With HSE06, we obtain for BaSiN₂ in Cmce, orthorhombic a calculated lowest direct bandgap of 4.28 eV. Experiment gives it a band gap of 4.1 eV (powder, diffuse reflectance). With r²SCAN, we obtain for the RaPd₃P₂(001) surface in C2/m, monoclinic an E_surf of 0.65 J/m².